* Tl3Bi2ScTe6 (C2/m, #12): r²SCAN+SOC VB spin splitting 0.00 meV, linear spin-splitting coefficient for holes 0.00 eV Å, magnitude of the conduction-band spin splitting 0.00 meV, spin-splitting coefficient α for conduction electrons 0.00 eV Å
* Mo2C (R-3m, #166): DFT (r2SCAN) (remark: metallic, and in good metals electrons carry most of the heat) electronic thermal conductivity from the Wiedemann–Franz law at 300 K 51 W/(m·K), B/G 2.49, longitudinal wave velocity 6.95 km s⁻¹, transverse speed of sound 3.56 km s⁻¹, average sound speed v_avg 3.98 km s⁻¹, Debye temperature θD 513 K, amorphous limit of the lattice thermal conductivity 1.5 W/(m·K) [measured: Mo2C (Pbcn): longitudinal speed of sound = 6.906 km/s (polycrystal, ultrasonic pulse-echo), transverse speed of sound = 3.905 km/s (polycrystal, ultrasonic pulse-echo), mean speed of sound = 4.343 km/s (polycrystal, ultrasonic pulse-echo); MoC0.5 (alloy, β): Debye temperature = 492 K (calorimetric, computed per mole of metal atoms, not per mole of all atoms, low-temperature specific heat)]
* Mg8Ni2Pd (C2/m): DFT (r2SCAN) shear modulus μ 16.5 GPa, Young modulus 44.9 GPa, Poisson's ratio 0.36, ρ 3.61 g/cm^3, hydrostatic bulk modulus 46.7 GPa, A^U 46
* SrCo3Si2 (P6/mmm, #191): DFT (r2SCAN) C_abs/V of a small sphere in water (400–700 nm) 25 μm²/μm³, C_abs/V of a small sphere in water (700–1350 nm) 6.0 μm²/μm³
* Ba3MnGe2O8 (P-3m1, #164): r²SCAN+U effective mass of electrons 0.40 m_0
* C28H28O2P2 (P-1): hybrid DFT (HSE06) theoretical bandgap energy 5.06 eV
* SnGeF6 (Fm-3m, #225): DFT (r2SCAN) Sn-site Vzz 0.00 ×10²¹ V/m², Ge-site Vzz 0.00 ×10²¹ V/m², F-site Vzz 16.1 ×10²¹ V/m², asymmetry parameter of the electric field gradient at F 0.00
* La3Y2Au3 (Immm, #71): DFT (r2SCAN) ρλ product along the least favorable axis 36.9 ×10⁻¹⁶ Ω m²